With DFT (r2SCAN), we obtain for BaMgSb [I4/mmm, tetragonal] a volume of 33.0 Å³ per atom. Calculations on SiGe3 [R3m] (+1.5% biaxial strain in the (0001) plane) with MACE-MPA-0 (machine-learned potential) yield a volume of 23.0 Å³ per atom. Calculations on AlGa3S4F4 [P3m1, trigonal] with HSE06+D3 yield a volume of 19.4 Å³ per atom. With SCAN, we obtain for Na2TiF6 [P-31m, trigonal] a volume of 12.7 Å³ per atom. As measured, Na2TiF6 (P-3m1) has a volume of 13.93 Å³/atom (diffraction). With EAM (force field), we obtain for Cu2NiPt [P4/mmm] a volume of 11.7 Å³ per atom. Calculations on Cs4CdHgBr2 [Amm2, orthorhombic] with hybrid DFT (HSE06) yield a volume of 54.2 Å³ per atom. Calculations on Sn4S5 [I4/m, tetragonal] with PET-OMAD-S (machine-learned potential) yield a volume of 23.7 Å³ per atom. With vdW-DF3-opt1, we obtain for Ti3Cu4Si2 [P-62m, hexagonal] a volume of 13.4 Å³ per atom.